Calculated properties

InN (space group F-43m) by DFT (PBEsol) => atomic volume 15.5 Å^3/atom; vs experiment: InN (P63mc): volume = 15.39 Å³/atom (diffraction)
Al$_2$Sc (space group Fd-3m, no. 227), with the lattice vectors of YAl$_2$ by DFT (PBE) => mean nearest-neighbour distance 2.944 Å, Sc-site bond length averaged over the 16 nearest neighbours 3.300 Å